DFT results

## Ni5Co7 (space group No. 25), neutral V_{Co} center (site 1 of 5), 36-atom supercell
DFT (PBEsol) results
DOS near EF (about ±0.4 eV): 1.168 states/eV per atom
degree of spin polarisation around EF: -62.50 %
total spin moment ms of the cell: 42.72 μB
largest on-site spin moment: 1.746 μB

## RuCo5Cu2 (space group Immm)
DFT (PBEsol) results
net magnetization: 0.95 Bohr magnetons per atom

## cubic perovskite BZO
hybrid DFT (HSE06) results
calculated largest energy gap near the Fermi level: 4.704 eV
calculated HOMO-LUMO gap: 4.704 eV
expt.: band gap 5.0 eV (perovskite, powder, optical spectroscopy)

## ordered Cd1.5Zn0.5SnO4 (space group No. 6), neutral V_{Sn} center (site 1 of 2), 28-atom supercell
N12 results
calculated largest energy gap near the Fermi level: 0.212 eV
calculated HOMO-LUMO gap: 0.000 eV

## ordered BaYSb0.5As0.5 (space group No. 63)
DFT (PBEsol) results
E_f: -0.89 eV/atom

## Pd3Au4 (space group No. 71)
DFT (PBEsol) results
volume: 15.9 A^3/atom

## Ga2Sr2BaSi2 (space group No. 71)
HSE12s results
calculated energy gap: 0.00 eV

## ZnAu (space group No. 198), (001) surface, slab thickness = 5.0 Å
hybrid DFT (HSE06) results
work function Φ: 4.59 eV

## NbNi2Al (space group P63/mmc), neutral Al vacancy, 32-atom cell
DFT (r2SCAN) results
DOS near EF (about ±0.4 eV): 0.590 states/eV per atom

## MnAgCuSiS4 (space group No. 82)
DFT (PBEsol) results
volume: 19.1 A^3/atom

## FeNa2Se2 (space group No. 72), neutral V_{Na} center, 30-atom supercell
hybrid DFT (HSE06) results
remark: not the ground state
total spin moment ms of the cell: 25 μB
largest on-site spin moment: 3.683 μB

## SnPb4STe4 (space group No. 8), (010) surface, slab thickness = 9.1 Å
HSE03 results
remark: doubtful: it includes the strain energy of another functional's geometry
specific surface energy: 0.20 J m⁻²